First-principles data

optB86b-vdW run on orthorhombic Fe4O5 [Cmcm, No. 63] finished: volume = 9.7 Å3/atom [observed: volume 9.94 Å³/atom (diffraction)]
LAK run on trigonal lithium strontium hexafluoroaluminate [P-31c, No. 163] finished: volume = 12.7 Å3/atom
vdW-DF-cx run on triclinic FeGe(OH)6 [P1, No. 1] finished: volume = 7.4 Å3/atom
DFT (PBE) run on cubic aluminium antimonide finished: volume = 30.1 Å3/atom [observed: volume 28.86 Å³/atom (diffraction)]
r2SCAN+rVV10 run on hexagonal Lu5Si3 [P6_3/mcm, No. 193] finished: volume = 22.0 Å3/atom [observed: volume 22.35 Å³/atom (diffraction)]
BEEF-vdW run on hexagonal sodium β-alumina [P6_3/mmc, No. 194] finished: volume = 10.9 Å3/atom [observed: volume 10.53 Å³/atom (diffraction)]
DFT (PBEsol) run on WOCl4 [I4] finished: volume = 25.2 Å3/atom [observed: volume 23.94 Å³/atom (diffraction)]
revTPSS run on α-Sr3(PO4)2 [R-3m] finished: volume = 12.8 Å3/atom [observed: volume 12.76 Å³/atom (300 K, diffraction)]